Simulation summary

Formula	Space group	lab value	Functional	Bulk modulus [GPa]
Ti6Ni16Si7	Fm-3m	-	r²SCAN	215
orthorhombic Mg2AsN3	Cmc21, No. 36	-	r²SCAN+rVV10	143
Sr16Co7ScNb8O48	Fm-3m	-	r²SCAN+U	184
rhombohedral Sr3Al2O6	R-3m, No. 166	-	r²SCAN+rVV10	107
rhombohedral Hf6ON	R-3, No. 148	-	r²SCAN	159
monoclinic BiOsSb14Te24	Cm, No. 8	-	r²SCAN+rVV10	31
triclinic Sr7NiRh8Te8O48	P1, No. 1	-	r²SCAN	84
TaCd7Sn8Sb8As8	P1	-	r²SCAN+rVV10	50
orthorhombic Y2Co2Ga	Immm, No. 71	-	r²SCAN	89
Mo6GeSi	Pm-3	-	r²SCAN	259
tetragonal Ag2CuSbTe4	I-42m, No. 121	-	r²SCAN+rVV10	49
rhombohedral Sr2NiSi	R3m, No. 160	-	r²SCAN	24
Co20Al3B6	Fm-3m	-	GGA-PBEsol	258
HfTi2N3	P-3m1	-	r²SCAN	277
monoclinic K3NaW2O8	C2/c, No. 15	-	r²SCAN+rVV10	33
orthorhombic Ag2ZnIn2S5	C2221, No. 20	-	r²SCAN	63
orthorhombic NdRh3Si2	Imma, No. 74	-	r²SCAN	183
orthorhombic Zr4CO	Pnc2, No. 30	-	r²SCAN	161
otavite (CdCO3)	-	bulk modulus = 98 GPa (powder, 295 K, X-ray P-V data to 7.3 GPa)	r²SCAN+rVV10	111
monoclinic Sr2MnSn2O8	C2/m, No. 12	-	r²SCAN+U	116
orthorhombic CdTi6N4	Cmcm, No. 63	-	r²SCAN+rVV10	208
orthorhombic Sc6Ru5Sn	Immm, No. 71	-	r²SCAN	139
monoclinic Y2Mo3Si4	P21/c, No. 14	-	r²SCAN	164
YTaN3	P21/c	-	r²SCAN	198